Calculated properties

| Formula | Symmetry | System | Functional | Remark | Result | measured |
|---|---|---|---|---|---|---|
| triclinic ordered Cd0.5Zn0.5O | P1, no. 1 | Cm order with 58% unlike pairs | r2SCAN | - | lattice constant a 3.404 Å; b 6.006 Å; lattice constant c 6.432 Å; ρ 6.222 g/cm3; mean nearest-neighbor separation 2.028 Å | - |
| monoclinic ordered In0.75Sc0.25N | Pc, no. 7 | - | PBEsol | - | electron effective mass 0.16 m0 | - |
| monoclinic B3AlP2As2 | Cm, no. 8 | - | GFN1-xTB (tight binding) | - | volume 14.6 Å³ per atom | - |
| tetragonal CrFeAl2Ge2 | P-4m2, no. 115 | +3% biaxial strain in the (100) plane, other dimensions held | TPSS | - | magnetization M 0.51 μB/atom | - |
| clausthalite (PbSe) | - | +1.6% uniaxial strain along [110] | PET-MAD-S 1.6 (machine-learned potential) | - | softest optical mode frequency at q = 0 (negative if unstable) 33.90 cm^-1 | - |
| rhombohedral ordered Sc0.5In0.5N | R-3m, no. 166 | at 2 GPa | PET-MAD-S 1.6+D3(BJ) (machine-learned potential) | - | volume 11.7 Å³ per atom | - |
| rhombohedral ordered In0.5Al1.5O3 | R3, no. 146 | - | HSE06@PBE | - | computed minimum direct energy gap 5.553 eV | - |
| Si3CGe2 | P3m1 | -3% biaxial strain in the (0001) plane | PBEsol | - | volume 16.7 Å³ per atom | - |
| orthorhombic Zr2NbN3 | Cmcm, no. 63 | - | PBE | - | density of electronic states g(E) within roughly 0.4 eV on either side of the Fermi level 0.406 states/eV per atom | - |
| CdI2 | - | two-dimensional structure | PET-MAD-S 1.6 (machine-learned potential) | - | softest optical mode frequency at q = 0 (negative if unstable) 50.57 cm^-1 | - |
| cubic CsSnI3 | Pm-3m, no. 221 | - | HSE06 | - | computed minimum direct energy gap 0.337 eV | - |
| hexagonal RbCa4AsO3 | P-6m2, no. 187 | - | MACE-MPA-0 (machine-learned potential) | - | softest optical mode frequency at q = 0 (negative if unstable) -45.31 cm^-1 | - |
| Sr2Ag5Zn5 | P6mm | +1.5% biaxial strain in the (0001) plane | PBE | - | lattice constant a 5.824 Å; lattice constant c 8.626 Å; ρ 6.824 g/cm3; mean nearest-neighbor separation 2.790 Å; minimum first-shell distance around Sr 3.363 Å; longest Sr bond length in the first coordination shell 3.678 Å | - |
| Ca2CuVF10 | P-1 | - | PBE+U | - | magnetization M 0.00 μB/atom | - |
| rhombohedral CuAuO2 | R-3m, no. 166 | at 2 GPa | r2SCAN | - | volume 11.6 Å³ per atom | - |
| cubic Li3Sb | Fm-3m, no. 225 | - | PBE | without LO-TO splitting | ω_max(Γ) 333 cm^-1 | - |
| trigonal ordered Ga0.5Al0.5P | P3m1, no. 156 | at 4 GPa | GFN1-xTB (tight binding) | - | softest optical mode frequency at q = 0 (negative if unstable) 61.43 cm^-1 | - |
| 4H-Ge | - | - | PBE | - | K0 60 GPa | Ge (Fd-3m): bulk modulus 74.9 GPa (298 K) |
| orthorhombic MgCuPCl | Pmm2, no. 25 | -1.5% uniaxial strain along [100] | SevenNet-0 (machine-learned potential) | - | E_strained − E_unstrained 0.417 meV per atom; uniaxial stress σ (positive in tension) -0.455 GPa | - |
| W2SSe3 | - | sheet | r2SCAN | - | electron effective mass 0.33 m0 | - |
| cubic Cs2YAgF6 | Fm-3m, no. 225 | +1.5% biaxial strain in the (110) plane | WC | - | E_strained − E_unstrained 1.579 meV per atom; avg. in-plane stress (+ = tension) 0.798 GPa | - |
| tetragonal LiNaIn2Se4 | I-4, no. 82 | - | MACE-MPA-0+D3(BJ) (machine-learned potential) | - | elastic modulus C44 16.53 GPa; νH 0.368; longitudinal sound speed in the polycrystalline material 3.344 km/s; polycrystalline shear wave velocity 1.529 km/s; Debye temperature derived from elastic moduli 169.4 K | - |
| RbWP2F | P4/mmm | - | PBE | - | density of electronic states g(E) within roughly 0.2 eV on either side of the Fermi level 0.553 states/eV per atom | - |
| KLiSnN2 | P-4m2 | +1% biaxial strain in the (100) plane | PBEsol+D3(BJ) | - | volume 16.7 Å³ per atom | - |
| rutile TiO2 | P42/mnm | - | PET-MAD-S 1.6 (machine-learned potential) | - | volume 10.4 Å³ per atom | volume 10.39 Å³/atom (300 K, diffraction) |
| ω-Ti | - | +1% biaxial strain in the (10-10) plane | PBE | - | softest optical mode frequency at q = 0 (negative if unstable) 130.9 cm^-1 | - |
| tetragonal NbWAl6 | P4/mmm, no. 123 | at 8 GPa | r2SCAN | - | volume change -4.824 % | - |
| orthorhombic Ru5PdGe2Si | Amm2, no. 38 | at 3 GPa | TPSS | - | density of electronic states g(E) within roughly 0.2 eV on either side of the Fermi level 0.783 states/eV per atom | - |
| trigonal SnReS4 | P3m1, no. 156 | at 1.5 GPa | rev-vdW-DF2 | - | density of electronic states g(E) within roughly 0.2 eV on either side of the Fermi level 0.439 states/eV per atom; spin polarization near the Fermi level 72.56 %; largest local spin magnetic moment μ_spin 0.763 μB | - |
| Ga3P2As | P3m1 | at 8 GPa | PBEsol | without LO-TO splitting | ω_max(Γ) 403 cm^-1 | - |
| trigonal ordered Sn0.25Si0.25Ge0.5 | P3m1, no. 156 | - | PET-OMat-S (machine-learned potential) | - | volume 25.8 Å³ per atom | - |
| monoclinic TaPt2Te6 | C2/m, no. 12 | at 4.5 GPa | r2SCAN+rVV10 | - | density of electronic states g(E) within roughly 0.2 eV on either side of the Fermi level 0.441 states/eV per atom | - |